We ran HSE06 hybrid DFT on rhombohedral PtSnBr₆ in R3̄ and found that its calculated bandgap energy is 1.13 eV.
We ran r²SCAN+rVV10 on La2Cr2N3F3 in Pmc21 and found that its formation energy per atom is -2.33 eV per atom.
When hexagonal Lu₃Pt₅Al in P6̄2m is calculated with DFT (PBE), the formation energy per atom is -1.18 eV per atom.
We ran r2SCAN meta-GGA on orthorhombic Ba₂YInSe₅ in Cmc2₁ and found that its formation energy per atom is -1.93 eV per atom.
When hexagonal KCuTe in P6₃/mmc (gap: HSE06, wavelength: 589, thickness: 500) is calculated with r²SCAN with spin-orbit coupling, by independent particles and with the shift to HSE06's gap (remark: rough), the α at 589 nm with spin–orbit interaction is 6.10 per μm.
When rhombohedral Bi₃Se₄ in R3̄m is calculated with r²SCAN+rVV10, the E_exf per unit area is 19.0 meV/Å², the monolayer ionization potential is 4.65 eV, the areal magnetization of an isolated monolayer is 0 μB per nm², the calculated ΔEg (free-standing 1L − bulk) is 0.00 eV and the work function difference ΔΦ between the two faces of a free-standing layer is 0.00 eV.
We ran r²SCAN+U on orthorhombic Mg₂NiO₃ in Immm and found that its formation energy per atom is -2.45 eV per atom.
We ran HSE06 hybrid DFT on half-Heusler LiCaAs in F-43m and found that its calculated Eg (direct) is 2.83 eV, its density ρ is 2.75 g/cm3 and its E_hull (compound itself excluded from the hull) is 99 meV/atom.
We ran r²SCAN+U on cubic Ba₂NiThO₆ in Fm3̄m and found that its calculated bandgap energy is 1.59 eV.
We ran r2SCAN meta-GGA on monoclinic Mo₃Ga₃GeSi₂ in C2 and found that its elastic shear modulus is 128 GPa and its Young's modulus is 313 GPa.
We ran HSE06 hybrid DFT on BaYb4O5 in R-3m and found that its calculated bandgap energy is 0.00 eV.
When Cu3VS4 (P-43m) is measured, the band gap is 1.3 eV (infrared absorption edge). We ran HSE06 hybrid DFT on sulvanite Cu₃VS₄ in P4̄3m and found that its calculated bandgap energy is 2.04 eV.
When monoclinic Li₃Sr₂MnN₄ in C2/c is calculated with r2SCAN meta-GGA, the density ρ is 4.14 g/cm3, the E_hull (compound itself excluded from the hull) is -33 meV/atom and the cohesive energy (E_coh) is 3.86 eV per atom.
When O3-NaCrO₂ in R3̄m is calculated with r²SCAN+U, the ferromagnetic stabilization energy at fixed geometry is -25.1 meV per magnetic atom, the change in the magnetic energy difference (antiparallel minus parallel) per 1% volume increase is 2.45 meV per magnetic atom, the relative volume excess of the ferromagnetic state over the antiparallel spin state is 0.70 %, the ferromagnetic moment size normalised to that in the antiparallel configuration is 1.01, the fraction of the energy advantage of antiparallel over parallel spins lost on a 1% increase in volume is 9.7 % and the energy of the ferromagnetic state relative to the antiferromagnetic state at the same geometry is 25 meV per magnetic atom.
When monoclinic Si₃O₅(OH)₂ in C2 is calculated with r2SCAN meta-GGA, the r2SCAN high-frequency relative permittivity is 2.30.
We ran r²SCAN+rVV10 with independent particles and HSE06's gap, at long wavelengths on Cs2O in P21/c (gap: HSE06, wavelength: 405, thickness: 500) and found that its long-wavelength refractive index (IPA) is 2.02 and its long-wavelength birefringence in the independent-particle approximation is 0.153.